La6AlPb in P4/mmm, tetragonal by PBEsol -> lattice constant a 4.933 Å, lattice constant c 9.871 Å, density 7.379 g/cm³, mean distance to the nearest neighbour 3.455 Å
NaAgIn2S4 in C2/m, at 1 GPa by PBE -> calculated band gap 1.0 eV
CdHgCo4O8 in F-43m by CHGNet 0.3.0 (machine-learned potential) -> lowest optical phonon at the zone centre (negative if imaginary) 56.35 cm⁻¹
K2CoSe2 in Ibam, orthorhombic, spin-unpolarized by PBEsol -> calculated band gap 0.0 eV
AlNbO4 in Pbcn, orthorhombic, -1.2% isotropic strain within the (001) plane by PBEsol (remark: doubtful) -> electron effective mass 1.12 electron masses
InAl2P3 in P3m1, +1.2% shear strain between [0001] and [1-100] by PBE (remark: doubtful) -> electron effective mass 0.36 electron masses
Fe5Ni in Cmmm, orthorhombic by PET-OMat-S (machine-learned potential) (remark: without LO-TO splitting) -> highest zone-center phonon 293 cm⁻¹
Ag5NiSn2 in Pm, monoclinic, +1.2% isotropic strain within the (100) plane by PBEsol -> density of states within about 0.4 eV of the Fermi level 0.393 states/eV per atom, energy relative to the unstrained cell 1.928 meV/atom, mean in-plane stress, positive in tension 1.509 GPa
cubic LaAlO3 in Pm-3m, cubic, -0.75% isotropic strain within the (001) plane by GW (G0W0 from PBE) -> calculated smallest direct gap 4.866 eV; vs lab value: unstrained LaAlO3 (R-3c): band gap 5.6 eV (single crystal, optical measurement)
ordered Ge0.375Si0.625 in Pmm2, orthorhombic, +4.5% isotropic strain within the (001) plane by Tersoff (force field) -> volume 22 Å³ per atom
Cu3Co in Fm-3m by r2SCAN (remark: not the ground state) -> magnetic moment 0.5 μB per atom
ordered Ge0.5Sn0.5Se2, 2D form by HSE06 -> ionization energy 6.2 eV
ordered Hg0.75Zn0.25Se0.5Te0.25S0.25 in Pm, monoclinic, +2% isotropic strain within the (001) plane by PBEsol -> energy relative to the unstrained cell 5.266 meV/atom, mean in-plane stress, positive in tension 1.548 GPa
Sc2MnSe4 in Fd-3m, -4.5% uniaxial strain along [001] by PBEsol -> density 4.690 g/cm³, mean distance to the nearest neighbour 2.526 Å, shortest distance from Sc to its first shell of neighbours 2.663 Å, longest distance from Sc to its first shell of neighbours 2.688 Å, mean transverse strain 1.809 %
ordered Ge0.5Sn0.5S0.5Te0.5 in P4/mmm, tetragonal by r2SCAN -> formation energy 0.0 eV per atom
Mn2FeCoNi12 in Pmmm, orthorhombic by PET-OMat-S (machine-learned potential) -> lowest optical phonon at the zone centre (negative if imaginary) 148.5 cm⁻¹